| formula | symmetry | functional | volume [Å³/atom] | measured |
|---|---|---|---|---|
| Co3Pd4 | R-3m | DFT (PBEsol) | 13.0 | - |
| MgFeGaO4 | Imma | r²SCAN+U | 10.6 | - |
| LaGaBi2 | P6/mmm | DFT (r2SCAN) | 29.7 | volume 29.10 Å³/atom (295 K, diffraction) |
| Mn6Sn2CN | P4/mmm | DFT (r2SCAN) | 13.9 | - |
| BiMnInO5 | Pbam | r²SCAN+U | 12.7 | - |
| chalcopyrite zinc tin antimonide | - | r²SCAN+rVV10 | 31.1 | - |
| PtAl5 | I4/mcm | DFT (r2SCAN) | 16.8 | - |
| YFe10Si2 | C2/m | DFT (r2SCAN) | 12.9 | - |
| ThAuAl2 | Cmcm | DFT (r2SCAN) | 20.8 | - |
| Mg3TeSe2 | C2/c | DFT (r2SCAN) | 22.5 | - |
| Al4SiC4 | Pnma | DFT (r2SCAN) | 11.2 | Al4SiC4 (P63mc): volume 11.20 Å³/atom (298 K, diffraction) |
| NaMgBO3 | C2/m | DFT (r2SCAN) | 9.9 | NaMgBO3 (C2/c): volume 10.02 Å³/atom (295 K, diffraction) |
| germanium monosulfide | Cmcm | r²SCAN+rVV10 | 23.9 | GeS (Pnma): volume 20.48 Å³/atom (diffraction) |
| CdAl4Sb4S | I-4 | DFT (r2SCAN) | 28.1 | - |
| Sr2FeAl3O8 | P21 | DFT (r2SCAN) | 14.0 | - |
| AsTeSe | C2/m | HSE06+D3 | 25.9 | - |
| Bi2AsTe | R-3m | r²SCAN+rVV10 | 29.7 | - |
| CaNi2Si | P63/mmc | DFT (r2SCAN) | 16.7 | volume 17.16 Å³/atom (diffraction) |
| barium hexatitanate | C2/m | r²SCANh | 13.0 | BaTi6O13 (P-1): volume 11.44 Å³/atom (diffraction) |
| Ti4TaC4 | I4/m | r²SCAN+rVV10 | 11.4 | - |
| Sr2PrSbO6 | Fm-3m | DFT (r2SCAN) | 15.5 | - |
| ThOs2Al2B | P4/mmm | DFT (r2SCAN) | 16.5 | - |
| Mg3Ge9B36C | R3m | DFT (r2SCAN) | 10.2 | - |
| YZr2Sn | Cmcm | DFT (r2SCAN) | 25.7 | - |
| Tb2PbN | P63/mmc | DFT (r2SCAN) | 21.5 | - |
| W3B2 | Cmmm | DFT (r2SCAN) | 11.5 | - |
| TiV5C4 | C2/m | DFT (r2SCAN) | 10.5 | - |
| MgZn2S3 | Cc | DFT (r2SCAN) | 20.6 | - |
| beta-TeO2 | Pbca | HSE06+D3 | 15.0 | volume 15.36 Å³/atom (diffraction) |
| Sr3In2N4 | Pnna | hybrid DFT (HSE06) | 18.2 | - |
| rhombohedral PbNb2O6 | R3m | DFT (r2SCAN) | 13.8 | volume 13.62 Å³/atom (diffraction) |
| ordered AgTe0.5S1.5 | Cc | r²SCAN+rVV10 | 22.6 | volume 22.90 Å³/atom (diffraction) |